First-principles data

| Compound | Symmetry | System | Functional | Remark | Result | lab value |
|---|---|---|---|---|---|---|
| ZnTeO4 | P2/c | +1.2% biaxial strain in the (010) plane | DFT-PBEsol | - | minimum optical phonon frequency ω_min at the Γ point (imaginary modes negative) 108.5 cm^-1 | - |
| HgCd3SeTe3 | R3m | - | CAM-B3LYP | - | calculated band gap 2.73 eV | - |
| BaGeF | R-3m | - | SevenNet-0 (machine-learned potential) | - | heat of formation -2.18 eV/atom | - |
| Cs2Ba2AsSb | P4mm | - | DFT-r2SCAN | - | cell volume per atom 49.5 Å³ per atom | - |
| CdHgZn2S4 | P-42m | - | WC | doubtful: it includes the strain energy of another functional's geometry | heat of formation -0.58 eV/atom | - |
| fluorite TiO2 | Fm-3m | - | DFT-HSE06 | - | calculated Eg^dir 3.393 eV | TiO2 (anatase, I41/amd): smallest direct gap 3.98 eV (experiment quoted from earlier work) |
| gamma-Ni2SiO4 | - | -1.5% biaxial strain in the (111) plane | PBEsol+SOC | - | maximum site-projected spin moment 1.557 Bohr magnetons; largest orbital moment magnitude on any atom 0.148 Bohr magnetons | unstrained Ni2SiO4 (Pnma): ordered moment 2.03 μB (for Ni, 2 K, neutron powder diffraction) |
| intermetallic CaLaIn4 | Imm2 | - | DFT-PBEsol | - | θD from elastic constants 218.8 K | - |
| Sc2GeO5 | Cmc2_1 | - | DFT-r2SCAN | - | heat of formation -3.02 eV/atom | - |
| barium silver silicide (Ba2AgSi) | R3m | - | optB86b-vdW | - | cell volume per atom 39.0 Å³ per atom | - |
| GaIBr | C2/m | - | rVV10 | - | heat of formation -0.86 eV/atom | - |
| CaZnGeH | P4/nmm | - | SCAN | - | DOS within ~0.2 eV of EF 0.265 states/eV per atom | - |